## full-Heusler AlFe₂Nb, -1.5% biaxial strain in the (001) plane
GLLB-SC results
calculated minimum vertical band gap: 0.537 eV

## MoSeTe (space group P6̄m2), +3.6% biaxial strain in the (0001) plane
HSE06@PBE results
remark: doubtful: the step to a band edge, which was taken from another method's bands, may not hold here
calculated minimum vertical band gap: 0.792 eV

## Mg3ZnO4 (space group P4/mmm)
PBE0 results
calculated minimum vertical band gap: 6.043 eV

## Ti2Si3C5 (space group P3m1)
DFT-r2SCAN results
calculated minimum vertical band gap: 1.487 eV

## Al₃Ga₂Sb₅ (space group C2)
HSE06@PBE results
calculated minimum vertical band gap: 1.607 eV

## AlS₃Y (space group R32)
HSE06@PBE results
calculated minimum vertical band gap: 2.942 eV

## cubic perovskite CaO₃Sn (space group Pm3̄m)
GW (G0W0 from PBEsol) results
calculated minimum vertical band gap: 3.925 eV

## rhombohedral BaO₃Ti
PBE0 results
calculated minimum vertical band gap: 5.222 eV
measured: BaO3Ti (P4mm): smallest direct gap = 3.05 eV (298 K, optical absorption)

## AuCs (space group Pm3̄m), -1.5% uniaxial strain along [111]
DFT-PBEsol results
calculated minimum vertical band gap: 1.044 eV

## HfO₈Ti₂Zr (space group P422), -4.5% uniaxial strain along [110]
DFT-HSE06 results
calculated minimum vertical band gap: 4.503 eV

## cubic HfO₂ (space group Fm3̄m)
GW (G0W0 from LDA) results
calculated minimum vertical band gap: 5.626 eV
measured: HfO2 (phase not stated): smallest direct gap = 5.9 eV

## AlIn₂N₃ (space group Cmc2₁), +3% biaxial strain in the (001) plane
GLLB-SC results
calculated minimum vertical band gap: 1.275 eV

## Ga₈S₂Se₃Te₃ (space group Pm)
HSE06@PBE results
calculated minimum vertical band gap: 1.141 eV

## As₂SnZn (space group P4̄m2)
PBE0 results
calculated minimum vertical band gap: 0.966 eV
measured: As2SnZn (I-42d): band gap = 0.7 eV (polycrystal, thermal gap from Arrhenius slope of high-temperature conductivity)

## Cu₂InO₄Sc (space group C2/m)
B3LYP results
calculated minimum vertical band gap: 3.253 eV

## Ge₂Sc₂Te₅ (space group P3̄m1), +2.4% biaxial strain in the (0001) plane
HSE03 results
calculated minimum vertical band gap: 0.915 eV

## Ga₈S₃Se₅ (space group P3m1), +1% biaxial strain in the (0001) plane
r2SCAN+D3(BJ) results
calculated minimum vertical band gap: 1.362 eV

## O₃SrTi (space group P4mm)
HSEsol results
calculated minimum vertical band gap: 3.594 eV
measured: O3SrTi (cubic perovskite): smallest direct gap = 3.75 eV (Γ-Γ)

## B3 OZn
WC results
calculated minimum vertical band gap: 0.544 eV
measured: band gap = 3.27 eV (zinc blende)

## wurtzite MgTe (space group P6₃mc)
LDA+SOC results
calculated minimum vertical band gap: 1.833 eV
measured: band gap = 3.49 eV (β, wurtzite, direct)

## γ-Ge₃N₄ (space group Fd3̄m), +3% uniaxial strain along [001]
DFT-PBEsol results
calculated minimum vertical band gap: 1.854 eV

## AlN₅Sc₄ (space group R3̄m), +1% biaxial strain in the (0001) plane
DFT-r2SCAN results
calculated minimum vertical band gap: 1.800 eV

## CsCl-type BrLi
PBE0@PBE results
calculated minimum vertical band gap: 5.593 eV
measured: BrLi (Fm-3m): band gap = 7.6 eV

## WMoTe4, sheet, +1.6% biaxial strain in its plane
DFT-HSE06 results
calculated minimum vertical band gap: 1.390 eV

## protoenstatite (MgO₃Si)
mBJ results
calculated minimum vertical band gap: 7.252 eV
measured: MgO3Si (enstatite, Pbca): band gap = 8.8 eV (300 K, normal-incidence specular reflectance)

## In₂SSe (space group P3̄m1)
HSE06@PBE results
calculated minimum vertical band gap: 1.233 eV

## GeO₈Si₂Sn (space group Imm2), -1.2% biaxial strain in the (100) plane
DFT-PBEsol results
calculated minimum vertical band gap: 2.754 eV

## LiN₂P (space group I4̄2d)
HSE06@PBE results
calculated minimum vertical band gap: 5.965 eV

## Cd₅SeTe₄ (space group Imm2)
TPSS results
calculated minimum vertical band gap: 0.736 eV
measured: Cd5SeTe4 (alloy, F-43m): band gap = 1.43 eV (photoluminescence)

## CGeK₄S₆ (space group P6̄2m)
RPBE results
calculated minimum vertical band gap: 1.911 eV

## Ag₂BaTe₄Ti (space group Cmm2), at 4 GPa
DFT-PBE results
calculated minimum vertical band gap: 0.731 eV

## Y2O2Te (space group I4/mmm)
PBE0@PBE results
calculated minimum vertical band gap: 3.759 eV